Formula & Symmetry & Case & measured & Method & Remark & Result \\
\hline
AlN (10$\bar{1}$0) surface & - & d$_{slab}$ = 10.8 Å & AlN (P63mc): ionisation energy 9.5 eV (air-exposed epitaxial film, unchanged after sputter and anneal, synchrotron ARUPS) & HSE06+D3(BJ) & - & ionization potential 6.50 eV \\
ordered Hf$_{0.5}$Ti$_{0.5}$O$_{2}$ (0 1 0) surface & P2$_{1}$/m & d$_{slab}$ = 5.5 Å & Hf0.5Ti0.5O2 (orthorhombic, Pbcn): optical gap 3.42 eV (film, annealed, indirect allowed transition, XPS Hf:Ti 0.38:0.62, optical absorption) & LDA+U & - & calculated VBM–CBM gap 3.85 eV \\
breithauptite (NiSb) & P63/mmc & (10-10) surface, 6.9 Å film & - & r2SCAN & - & calculated VBM–CBM gap 0.00 eV \\
tetragonal scheelite VBiO$_{4}$ & I4$_{1}$/a & Bi$_\text{V}^{×}$, 24-atom supercell & - & MS2 & - & calculated maximum gap around the Fermi energy 1.311 eV; calculated gap between the highest occupied and lowest unoccupied levels 1.311 eV \\
Bi$_{2}$AgIrLu$_{2}$ & R3m & Pt$_\text{Ag}$, 1-in-4 replacement & - & PBEsol & - & cell parameter a 4.666 Å; c 22.85 Å; average distance from the impurity site to the 8 nearest atoms 2.858 Å; change in cell volume per atom -0.787 % \\
GeBi$_{2}$Se$_{2}$Te$_{2}$ & - & V$_\text{Te}^{×}$ (6-fold site) in a sheet, supercell size: 28 atoms, reference: pure elements & - & MACE-MPA-0 (machine-learned potential) & - & formation enthalpy 1.42 eV \\
ordered Sn$_{0.5}$Si$_{1.5}$GeC & Cm & - & - & PET-MAD-S 1.6 (machine-learned potential) & - & arithmetic mean of the Voigt and Reuss shear moduli 65.42 GPa; polycrystalline Young's modulus (Hill) 162.6 GPa; frequency of the highest optical mode at Γ in the computed cell 671.9 1/cm; ν$_{VRH}$ 0.243; empirical-model Hv 9.878 GPa; v$_{L}$ (polycrystal) 6.416 km s⁻¹ \\
ordered AlAs$_{0.25}$P$_{0.75}$ & P$\bar{4}$3m & As$_\text{P}^{×}$, supercell size: 32 atoms, reference: pure elements & - & PBE & doubtful: it includes the strain energy of another functional's geometry & formation enthalpy 0.35 eV \\
Ge$_{2}$SiN$_{4}$ & Pm & O$_\text{N}$ (site 1 of 8), 1-in-16 replacement & - & LDA & - & ΔE$_{sub}$ -0.34 eV \\
Ni$_{4}$ZrAs$_{2}$ (0 0 1) surface & P4$_{2}$/mnm & d$_{slab}$ = 9.3 Å & - & LDA & - & E$_{vac}$ − E$_{F}$ 4.68 eV \\
pyrite PtP$_{2}$ & - & - & a = 5.68 Å (C2 (pyrite type)), density 9.25 g/cm³ (pyrite type, 298 K) & PBEsol & - & cell parameter a 5.694 Å; density ρ 9.248 g/cm³; mean nearest-neighbour distance 2.254 Å; shortest nearest-neighbor distance 2.186 Å \\
rock-salt PbSe (1 1 0) surface & - & d$_{slab}$ = 8.6 Å & - & PBEsol & - & ionization potential 4.66 eV \\
Nb2V2CN3 & Cm & - & - & PET-MAD-S 1.6 (machine-learned potential) & - & wavenumber of the lowest-lying optical phonon at the Brillouin zone centre (negative if imaginary) 120.1 1/cm \\
PtRu$_{3}$ & Imm2 & V$_\text{Pt}^{×}$, 36-atom supercell & - & r2SCAN & - & DOS near E$_{F}$ (about ±0.4 eV) 1.043 states/eV per atom \\
Al$_{2}$NP (11$\bar{2}$0) surface & P3m1 & d$_{slab}$ = 3.5 Å & - & HSE06 & - & calculated direct band gap 3.763 eV \\
WC-type MoN (11$\bar{2}$0) surface & - & d$_{slab}$ = 8.6 Å & - & PET-OMat-S (machine-learned potential) & - & specific surface energy 1.72 J/m^2 \\
IrNbGe (0 1 0) surface & Pnma & d$_{slab}$ = 5.9 Å & - & PET-OMat-S (machine-learned potential) & - & specific surface energy 2.14 J/m^2 \\
C49 HfSi$_{2}$ & - & - & - & PET-MAD-S 1.6 (machine-learned potential) & - & formation enthalpy -0.56 eV atom⁻¹ \\
ordered Al$_{0.4}$In$_{0.2}$Ga$_{0.4}$P$_{0.6}$As$_{0.4}$ (0 1 0) surface & Cm & d$_{slab}$ = 6.0 Å & - & PBE & - & ionization potential 5.34 eV \\
antifluorite Mg$_{2}$Ge (1 1 1) surface & Fm$\bar{3}$m & d$_{slab}$ = 14.8 Å & - & PBEsol+D3(BJ) & - & specific surface energy 1.01 J/m^2 \\
SnBaPCl & R3m & 2D form, layer number N = 1 & - & LDA & doubtful: it includes the strain energy of another functional's geometry & formation enthalpy -1.16 eV atom⁻¹ \\
GeSiC (0 1 0) surface & Imm2 & d$_{slab}$ = 3.4 Å & - & PBE+D3(BJ) & - & calculated VBM–CBM gap 0.23 eV \\
SnS2 & - & neutral S vacancy in a sheet, 36-atom cell & - & r2SCAN & doubtful & ionization potential 6.06 eV \\
Al$_{2}$W$_{3}$HfC$_{2}$ & P3m1 & Fe$_\text{Al}$ (next to 6 Al and 6 W), 1-in-8 replacement & - & LDA & - & DOS near E$_{F}$ (about ±0.4 eV) 0.455 states/eV per atom; spin polarisation near the Fermi level -6.29 %; total magnetic moment per cell 2.477 Bohr magnetons; maximum site-projected spin moment 2.280 Bohr magnetons \\
ordered Si$_{0.5}$Sn$_{0.25}$Ge$_{0.25}$ & P2$_{1}$/m & - & - & GFN1-xTB (tight binding) & - & ΔH$_{mix}$ relative to SiSn (R$\bar{3}$m) and SiGe (R$\bar{3}$m) -129.9 meV per atom \\
pyrite-type CdS$_{2}$ & - & Sb$_\text{S}$, 1-in-16 replacement & - & SCAN & doubtful: it includes the strain energy of another functional's geometry & ΔE$_{sub}$ 1.55 eV \\
cubic PbCsCl$_{3}$ & Pm$\bar{3}$m & - & a = 5.605 Å (diffraction), density 4.168 g/cm³ (cubic perovskite, 323 K, X-ray) & PBEsol & - & cell parameter a 5.616 Å; density ρ 4.185 g/cm³; mean nearest-neighbour distance 3.041 Å; Pb–neighbour distance averaged over the 6 closest atoms 2.808 Å \\
TiO$_{2}$ (10$\bar{1}$1) surface & P6$_{2}$22 & d$_{slab}$ = 7.8 Å & TiO2 (phase not stated): electron affinity 4 eV & HSEsol & - & E$_{vac}$ − E$_{CBM}$ 4.02 eV \\
rhombohedral WS$_{2}$ & - & 2D form, 4L & bulk WS2 (3R, R3m): smallest direct gap 2.06 eV (77 K, A exciton transition energy, exciton binding not added) & PBE+D3(BJ) & - & calculated direct band gap 1.692 eV \\
SnO & Pmn21 & sheet, 2 layers & SnO (P4/nmm): optical gap 4.2 eV (nanostructure, 1 layer, electron energy-loss onset) & rVV10 & - & calculated VBM–CBM gap 2.02 eV \\
ordered Sn$_{0.5}$Ge$_{0.25}$Si$_{0.25}$ (11$\bar{2}$0) surface & P3m1 & 6.4 Å film with H-terminated surfaces & - & PBEsol & doubtful: it includes the strain energy of another functional's geometry & E$_{surf}$ with the bulk solid and H$_{2}$ molecules as reference states 0.190 J/m^2 \\
PbSiGe$_{6}$ & Amm2 & - & - & rSCAN & - & DOS near E$_{F}$ (about ±0.4 eV) 0.067 states/eV per atom \\